Computed values

Ni5Cu3In4 [P3m1], at 12 GPa | r²SCAN | cell volume per atom 13.0 Å^3/atom
Ba2Pd4Sn3Bi [P-4m2] | MS1 | cell volume per atom 24.7 Å^3/atom
MgPt4Ag [F-43m] | HISS | cell volume per atom 17.0 Å^3/atom
BaMoSe3 [P63/mmc], at 2 GPa | MACE-MPA-0 (machine-learned potential) | cell volume per atom 24.4 Å^3/atom
CdClI [P-1], Cm order with 58% unlike pairs | MACE-MPA-0+D3(BJ) (machine-learned potential) | cell volume per atom 31.1 Å^3/atom
NiGe [Pm-3m] | r²SCAN | cell volume per atom 12.7 Å^3/atom; vs expt.: NiGe (Pnma): volume 13.40 Å³/atom (diffraction)
MgZrCu [P4/nmm] | r²SCAN | cell volume per atom 18.6 Å^3/atom
Ba5SrTi4O14 [Amm2], at 1.5 GPa | PET-OMat-S (machine-learned potential) | cell volume per atom 14.3 Å^3/atom
Zr4GaPbC2 [P-6m2] | GGA-PBEsol | cell volume per atom 17.4 Å^3/atom
ordered Zr0.375Hf0.625Si [Pm] | r²SCAN | cell volume per atom 17.2 Å^3/atom
MnGe2SeTe2 [Immm] | GGA-PBEsol (remark: not the ground state) | cell volume per atom 23.5 Å^3/atom
B2 PdAl [Pm-3m], -0.8% biaxial strain in the (001) plane | EAM (force field) | cell volume per atom 16.2 Å^3/atom
kyanite (Al2SiO5) [P-1], -1% biaxial strain in the (001) plane | PET-MAD-S 1.6 (machine-learned potential) | cell volume per atom 9.1 Å^3/atom; vs expt.: unstrained Al2SiO5 (P-1): volume 9.17 Å³/atom (diffraction)
AgCuPS4 [I-4], +1.5% biaxial strain in the (001) plane | MACE-MPA-0 (machine-learned potential) | cell volume per atom 22.1 Å^3/atom
MoSn2S6 [P-31m] | vdW-DF2 | cell volume per atom 24.5 Å^3/atom
C10H18Br2N4S2Sn [P-1], +2.4% uniaxial strain along [010] | rVV10 (remark: doubtful: the cells may differ in a second way, such as a distortion that only some of them made, so their differences needn't come from the stated change) | cell volume per atom 11.4 Å^3/atom; vs expt.: unstrained C10H18Br2N4S2Sn (P-1): volume 11.75 Å³/atom (293 K, diffraction)
CdBi2O6 [P-31m] | GGA-PBEsol | cell volume per atom 14.1 Å^3/atom; vs expt.: CdBi2O6 (P321): volume 13.93 Å³/atom (diffraction)
C4H2N2O4 [P21/c], at 6 GPa | rVV10 | cell volume per atom 8.4 Å^3/atom; vs expt.: C4H2N2O4 (P21/c) at ambient pressure: volume 10.12 Å³/atom (293 K, diffraction)
WSi8 [I4/mmm] | MACE-MPA-0 (machine-learned potential) | cell volume per atom 13.4 Å^3/atom
V4ZnC2As [P-6m2], -1.5% uniaxial strain along [11-20] | r²SCAN+D3(BJ)-ATM | cell volume per atom 11.6 Å^3/atom
double perovskite Ba2ZnMoO6 | GGA-PBEsol | cell volume per atom 13.2 Å^3/atom
MgPbP2 [I-42d], +1.6% uniaxial strain along [001] | HSE | cell volume per atom 26.3 Å^3/atom
SrTaBr7 [P21/m] | HSE | cell volume per atom 42.4 Å^3/atom
NbCu2 [Immm] | GGA-PBEsol | cell volume per atom 13.5 Å^3/atom